DFT results

Crystal  Space group  Case  Theory  Result  experiment
Fe<sub>2</sub>Re  No. 194  -  SevenNet-l3i5 (machine-learned potential)  bulk modulus 263 GPa  -
RuScLa<sub>2</sub>O<sub>6</sub>  P4/mmm  at 6 GPa  MACE-MPA-0 (machine-learned potential)  volume 13 A^3/atom  -
Cr<sub>2</sub>OF<sub>5</sub>  No. 5  -  r2SCAN  maximum atom-resolved spin moment 2.670 μB  -
wurtzite ZnSe  P63mc  -0.75% biaxial strain in the (0001) plane  PBEsol  m<sub>e</sub>* 0.10 m_0  unstrained ZnSe (F-43m): electron mass = 0.17 m_e